{"compound": "Cl3K2Na", "space_group": "P-3m1", "system": "under biaxial strain of +1.5% in the (0001) plane", "method": "GGA-PBEsol", "energy relative to the unstrained structure [meV/atom]": 0.889, "half-trace of the in-plane stress tensor (compression negative) [GPa]": 0.432}
{"compound": "HfO6Pb2Zr", "space_group": "P4/mmm", "method": "mBJ", "remark": "doubtful", "reciprocal of the direction-averaged inverse hole effective mass [m_e]": 0.612}
{"compound": "MgO6SrTi2", "space_group": "P4mm", "method": "r²SCAN", "remark": "doubtful: it includes the strain energy of another functional's geometry", "formation enthalpy [eV atom⁻¹]": -3.25}
{"compound": "HfS8SnTi2", "space_group": "C2/m", "method": "PET-OMAD-S (machine-learned potential)", "average volume per atom [Å3/atom]": 20.7}
{"compound": "CHfNNb", "space_group": "P4/mmm", "method": "GGA-PBE", "second-order elastic constant C13 [GPa]": 125.1, "second-order elastic constant C33 [GPa]": 556.0, "second-order elastic constant C44 [GPa]": 144.5}
{"compound": "SrO", "space_group": "P4/nmm", "method": "GGA-PBEsol", "average volume per atom [Å3/atom]": 16.4, "measured": "SrO (Fm-3m): volume = 17.19 Å³/atom (298 K, diffraction)"}
{"compound": "Pt4ScZr", "space_group": "F-43m", "method": "GGA-PBEsol", "average volume per atom [Å3/atom]": 17.1}
{"compound": "LiNaTe4Y2", "space_group": "Cm", "method": "HSE06@PBE", "computed minimum direct energy gap [eV]": 1.839}
{"compound": "TiSiO4", "space_group": "P63mc", "system": "on the lattice of SnSiO4", "method": "r2SCAN+rVV10", "remark": "doubtful", "reciprocal of the direction-averaged inverse hole effective mass [m_e]": 1.950}
{"compound": "cadmium thiogallate (CdGa2S4)", "method": "PBE+D3(BJ)", "computed minimum direct energy gap [eV]": 2.059, "measured": "smallest direct gap = 3.25 eV (thiogallate, 300 K, forbidden transition, optical)"}
{"compound": "C2GeMn6Zn", "space_group": "P4/mmm", "system": "+1% [001] uniaxial strain", "method": "LDA", "average lateral strain [%]": -0.174}
{"compound": "Ba2O6SbYb", "space_group": "Fm-3m", "method": "PBE0", "remark": "4f levels left out", "computed minimum direct energy gap [eV]": 5.669}
{"compound": "AuCl", "system": "ultrathin sheet, -1% equibiaxial in-plane strain", "method": "PBE+D3", "ionization potential [eV]": 5.66}
{"compound": "SiSn", "space_group": "Fm-3m", "method": "r²SCAN", "remark": "doubtful: it includes the strain energy of another functional's geometry", "structural energy difference relative to the Cm form [meV/atom]": 297.5}
{"compound": "Sb2Te3", "system": "ultrathin sheet, -1.6% uniaxial strain along the shortest lattice vector", "method": "HSE06@PBE", "computed minimum direct energy gap [eV]": 1.211}
{"compound": "AsGa2P", "space_group": "P-4m2", "system": "at the lattice parameters of Al2PAs", "method": "PET-MAD-S 1.6 (machine-learned potential)", "B_0 [GPa]": 67}
{"compound": "MoSSe", "space_group": "P-6m2", "system": "+1% [11-20] uniaxial strain", "method": "GFN1-xTB (tight binding)", "remark": "doubtful: it relaxed to a cell whose proportions differ from the given one's by over 8%", "average volume per atom [Å3/atom]": 19.1}
{"compound": "zinc-blende GaN", "system": "under biaxial strain of +2% in the (001) plane", "method": "GGA-PBEsol", "calculated density [g cm⁻³]": 6.008, "average distance from each atom to its closest neighbor [angstrom]": 1.960, "min. Ga–1NN distance [angstrom]": 1.960, "first-shell Ga bond distance (max.) [angstrom]": 1.960, "(001) out-of-plane strain [%]": -2.237, "measured": "unstrained GaN (zincblende, F-43m): density = 6.095 g/cm³"}
{"compound": "Mg2O6ScTa", "space_group": "Pmm2", "method": "GGA-PBEsol", "electron effective mass [m_e]": 0.49}
{"compound": "O3PbZr", "space_group": "Amm2", "system": "under biaxial strain of -1.5% in the (100) plane", "method": "RPBE", "computed minimum direct energy gap [eV]": 2.953}
{"compound": "BAs", "space_group": "P63/mmc", "method": "PBE0", "remark": "doubtful: the run may have ended in a false, metastable or unconverged electronic or spin state", "computed band-gap energy [eV]": 0.00, "measured": "BAs (zincblende, F-43m): band gap = 1.83 eV (single crystal, UV-Vis transmission)"}
{"compound": "Al3As2Sb", "space_group": "P3m1", "system": "under biaxial strain of +1% in the (0001) plane", "method": "SevenNet-0+D3(BJ) (machine-learned potential)", "average volume per atom [Å3/atom]": 25.1}
{"compound": "InAlS3", "space_group": "R3c", "system": "-2% biaxial strain in the (0001) plane", "method": "GGA-PBEsol", "lattice constant a [angstrom]": 6.176, "unit cell dimension c [angstrom]": 17.07, "calculated density [g cm⁻³]": 4.206, "average distance from each atom to its closest neighbor [angstrom]": 2.398, "min. S–1NN distance [angstrom]": 2.372, "first-shell S bond distance (max.) [angstrom]": 2.668}
{"compound": "Ga8Se5S3", "space_group": "P3m1", "method": "PBE+D3", "computed band-gap energy [eV]": 1.21}
{"compound": "fcc Co", "system": "under an applied pressure of 10 GPa", "method": "r²SCAN", "net spin moment [μB/atom]": 1.80, "measured": "Co (close-packed cubic, Fm-3m) at ambient pressure: saturation moment per atom = 1.7 μB"}
{"compound": "Co3PtSi8", "space_group": "C2/m", "system": "at the lattice parameters of Co3NiSi8", "method": "r²SCAN", "density of states within about 0.4 eV of the Fermi energy [states/eV per atom]": 0.232}
{"compound": "HfNi5", "space_group": "F-43m", "system": "+3% [110] uniaxial strain", "method": "GGA-PBE", "remark": "doubtful", "net spin moment [μB/atom]": 0.08}
{"compound": "Cl5INa6", "space_group": "Cmmm", "method": "GGA-PBEsol", "formation enthalpy [eV atom⁻¹]": -1.73}
{"compound": "AlGaNSb", "space_group": "R3m", "method": "PBE+D3", "density of states within about 0.2 eV of the Fermi energy [states/eV per atom]": 0.303, "mean Fermi speed [10⁵ m/s]": 5.309}
{"compound": "MoN6Nb2Ta2V", "space_group": "P-6", "system": "+3% [0001] uniaxial strain", "method": "GGA-PBE", "computed band-gap energy [eV]": 0.00}
{"compound": "CdZnS2", "space_group": "P3m1", "system": "on the lattice of CdZnSe2", "method": "Stillinger-Weber (force field)", "min. optical phonon freq. at Γ (imag. as negative) [cm^-1]": 97.24}
{"compound": "ZrSnO4", "space_group": "Cmmm", "system": "-1% biaxial strain in the (010) plane", "method": "GGA-PBEsol", "remark": "doubtful", "half-trace of the in-plane stress tensor (compression negative) [GPa]": -5.885}